Calculated properties

formula & space group & case & theory & remark & result & experiment \\
\hline
In2GaAlN4 & No. 38 & -1% [100] uniaxial strain & GGA-PBEsol & - & median optical transition energy 5.792 eV; E_strained − E_unstrained 0.907 meV/atom; σ (uniaxial, tension positive) -2.149 GPa & - \\
Nb4TaC4 & I4/m & - & revTPSS & - & near-Fermi-level density of states (DOS, window half-width ≈ 0.2 eV) 0.353 states/eV per atom & - \\
Zr6NO & No. 148 & - & GGA-PBEsol & - & near-Fermi-level density of states (DOS, window half-width ≈ 0.2 eV) 0.658 states/eV per atom; polycrystalline shear modulus in the Voigt-Reuss-Hill approximation 65.83 GPa; VRH Young's modulus 171.0 GPa; c11 225.3 GPa; c12 103.3 GPa; c13 98.15 GPa & - \\
C2Sb2O6S2 & No. 15 & 6 GPa & r2SCAN+D3(BJ) & without LO-TO splitting & ω_max(Γ) 1622 1/cm & - \\
Hf2MoPt & No. 123 & - & rSCAN & - & volume per atom 17.9 A^3/atom & - \\
C8H6N2O2S4 & P-1 & at 4 GPa & PET-OMat-S+D3(BJ) (machine-learned potential) & - & volume per atom 10.1 A^3/atom & C8H6N2O2S4 (P-1) at ambient pressure: volume 12.81 Å³/atom (298 K, diffraction) \\
GaAlPSb & No. 115 & - & rSCAN & - & calculated min. direct gap 0.724 eV & - \\
Ga4Se3S & No. 186 & -1.2% [1-100] uniaxial strain & r²SCAN & - & directionally averaged hole effective mass (harmonic mean) 0.365 mₑ & - \\